Calculated properties

WCl3Br [C2/m, #12] was studied in r2SCAN+D3(BJ), where its theoretical widest DOS gap near the Fermi level EF equals 1.046 eV and its theoretical energy of the lowest unoccupied state relative to the highest occupied state equals 0.286 eV.

BaMg2As2O8 [R-3, #148] was studied in HSE06, where its theoretical widest DOS gap near the Fermi level EF equals 5.868 eV and its theoretical energy of the lowest unoccupied state relative to the highest occupied state equals 5.868 eV.

Within DD-RSH-CAM, neutral V_K in K2SrZn2S4 [C2/m, #12] (27-atom supercell) (remark: doubtful: the run may have ended in a false, metastable or unconverged electronic or spin state) is found to have a theoretical widest DOS gap near the Fermi level EF of 3.776 eV, a total magnetic moment per cell of 0.000 μB and a maximum site-projected spin moment of 0.000 μB.

Within revPBE0, Cd_Tl in Tl2ZrBr6 [R-3, #148] (1 out of 8) is found to have a theoretical widest DOS gap near the Fermi level EF of 2.281 eV, a theoretical energy of the lowest unoccupied state relative to the highest occupied state of 1.650 eV, a total magnetic moment per cell of 1 μB and a maximum site-projected spin moment of 0.326 μB.

Within r2SCANh, S_O (2-fold site) in CaGa2As2O7 [R32, #155] (1 out of 21) is found to have a theoretical widest DOS gap near the Fermi level EF of 4.527 eV and a theoretical energy of the lowest unoccupied state relative to the highest occupied state of 4.527 eV.

Within PBEsol, Mg3Nb2O7F [Cm] (far pair) is found to have a theoretical widest DOS gap near the Fermi level EF of 3.132 eV and a theoretical energy of the lowest unoccupied state relative to the highest occupied state of 0.556 eV.

As measured, ZnSnP2 (I-42d) has a band gap of 1.62 eV. chalcopyrite ZnSnP2 was studied in HSE06, where its theoretical widest DOS gap near the Fermi level EF equals 1.682 eV and its theoretical energy of the lowest unoccupied state relative to the highest occupied state equals 1.682 eV.

In experiments on undoped B (phase not stated), the band gap is 1.55 eV (298 K). Within rSCAN, Li_B (6-fold site) in alpha-B [R-3m, #166] (1 out of 48) is found to have a theoretical widest DOS gap near the Fermi level EF of 0.349 eV and a theoretical energy of the lowest unoccupied state relative to the highest occupied state of 0.349 eV.

Y3MnAlPS6 [P1] (middle pair) was studied in HSE12 (remark: not the ground state), where its theoretical widest DOS gap near the Fermi level EF equals 0.756 eV, its theoretical energy of the lowest unoccupied state relative to the highest occupied state equals 0.756 eV, its total magnetic moment per cell equals 8 μB and its maximum site-projected spin moment equals 4.154 μB.

Within optPBE-vdW, YScGe2O7 [C2, #5] is found to have a theoretical widest DOS gap near the Fermi level EF of 4.295 eV and a theoretical energy of the lowest unoccupied state relative to the highest occupied state of 4.295 eV.

In experiments on Mg0.5Zn0.5O (alloy), the band gap is 4.5 eV (film). Within CAM-B3LYP, a neutral Zn vacancy (site 1 of 3) in MgZnO2 [Pmm2] (32-atom cell) (remark: doubtful) is found to have a theoretical widest DOS gap near the Fermi level EF of 3.498 eV.

Within r2SCAN, KLi6BiO6 [R-3m, #166] is found to have a theoretical widest DOS gap near the Fermi level EF of 2.980 eV and a theoretical energy of the lowest unoccupied state relative to the highest occupied state of 2.278 eV.

Within r2SCAN, Se substituting for Te (next to 3 Cd and 1 Hg) in MgCd2Hg4Te7 [Cm] (1 in 21) is found to have a theoretical widest DOS gap near the Fermi level EF of 0.343 eV and a theoretical energy of the lowest unoccupied state relative to the highest occupied state of 0.343 eV.

Within HSE06, Si_P (site 2 of 2) in Cd2Sn2P3Sb [C2, #5] (1 out of 12) is found to have a theoretical widest DOS gap near the Fermi level EF of 0.543 eV and a theoretical energy of the lowest unoccupied state relative to the highest occupied state of 0.000 eV.

Be_Mg in MgPt3O6 [Cmmm, #65] (1 out of 4) was studied in AM05, where its theoretical widest DOS gap near the Fermi level EF equals 0.298 eV and its theoretical energy of the lowest unoccupied state relative to the highest occupied state equals 0.298 eV.

Neutral V_Mn in MnWO4 [Cmcm, #63] (36-atom supercell) was studied in DSH (remark: not the ground state; doubtful), where its theoretical widest DOS gap near the Fermi level EF equals 1.818 eV.

In experiments on Cd0.75Hg0.25Te (alloy, F-43m), the optical gap is 1.03 eV (film, electrodeposited, annealed at 300 C, optical absorption). S_Te (next to 4 Cd) in ordered Cd0.75Hg0.25Te [Amm2, #38] (1 out of 16) was studied in PBEsol, where its theoretical widest DOS gap near the Fermi level EF equals 0.200 eV and its theoretical energy of the lowest unoccupied state relative to the highest occupied state equals 0.200 eV.

BSeS [P-1, #2] was studied in HSE12s, where its theoretical widest DOS gap near the Fermi level EF equals 2.691 eV and its theoretical energy of the lowest unoccupied state relative to the highest occupied state equals 2.691 eV.

Within DD-RSH-CAM, RbKSr2I6 [R3, #146] is found to have a theoretical widest DOS gap near the Fermi level EF of 6.492 eV and a theoretical energy of the lowest unoccupied state relative to the highest occupied state of 6.492 eV.

Y substituting for Sc in CaScCuS3 [Cmcm] (1 in 6) was studied in HSE06, where its theoretical widest DOS gap near the Fermi level EF equals 1.947 eV and its theoretical energy of the lowest unoccupied state relative to the highest occupied state equals 1.947 eV.

Within HSE06, neutral V_Ca in CaCuAs [P31m, #157] (27-atom supercell) is found to have a theoretical widest DOS gap near the Fermi level EF of 0.222 eV and a theoretical energy of the lowest unoccupied state relative to the highest occupied state of 0.000 eV.

In_Pb in NaPbIrH6 [F-43m, #216] (1 out of 4) was studied in HSE06, where its theoretical widest DOS gap near the Fermi level EF equals 1.720 eV and its theoretical energy of the lowest unoccupied state relative to the highest occupied state equals 0.000 eV.

Within SCAN+rVV10, HgCN2 [P21/c, #14] is found to have a theoretical widest DOS gap near the Fermi level EF of 2.100 eV and a theoretical energy of the lowest unoccupied state relative to the highest occupied state of 2.100 eV.

Within HSE06, ordered GeSe0.25Te0.75 [Cm, #8] is found to have a theoretical widest DOS gap near the Fermi level EF of 0.694 eV and a theoretical energy of the lowest unoccupied state relative to the highest occupied state of 0.694 eV.

La3ScO6 [R-3] was studied in HSE06, where its theoretical widest DOS gap near the Fermi level EF equals 5.639 eV and its theoretical energy of the lowest unoccupied state relative to the highest occupied state equals 5.639 eV.

ReO3-type ScF3 was studied in optB86b-vdW, where its theoretical widest DOS gap near the Fermi level EF equals 6.246 eV and its theoretical energy of the lowest unoccupied state relative to the highest occupied state equals 6.246 eV.

Mg2Co3CuO8 [R3m, #160] was studied in HSE06, where its theoretical widest DOS gap near the Fermi level EF equals 2.006 eV, its theoretical energy of the lowest unoccupied state relative to the highest occupied state equals 1.151 eV and its maximum site-projected spin moment equals 0.861 μB.

Within N12, neutral V_O (next to 3 Cd, 1 Mg and 2 Zn) in MgCd2ZnO4 [P2/m, #10] (32-atom supercell) is found to have a theoretical widest DOS gap near the Fermi level EF of 1.068 eV and a theoretical energy of the lowest unoccupied state relative to the highest occupied state of 1.068 eV.

Within LDA, Lu_La in LaCN2F [Cmcm, #63] (1 out of 6) is found to have a theoretical widest DOS gap near the Fermi level EF of 2.632 eV and a theoretical energy of the lowest unoccupied state relative to the highest occupied state of 2.632 eV.

Within HSE06, ordered Sn0.25Ge0.75Te [Pm, #6] is found to have a theoretical widest DOS gap near the Fermi level EF of 0.565 eV and a theoretical energy of the lowest unoccupied state relative to the highest occupied state of 0.565 eV.

BaCaGeS4 [P21/m] was studied in LDA, where its theoretical widest DOS gap near the Fermi level EF equals 2.252 eV and its theoretical energy of the lowest unoccupied state relative to the highest occupied state equals 2.252 eV.

Measurements on undoped MgCu2SiS4 (Pmn21) find a band gap of 3.2 eV (powder, UV/Vis/NIR diffuse reflectance). Se substituting for Mg in MgCu2SiS4 [Pmn21] (1 in 4) was studied in HSE06, where its theoretical widest DOS gap near the Fermi level EF equals 2.296 eV and its theoretical energy of the lowest unoccupied state relative to the highest occupied state equals 2.296 eV.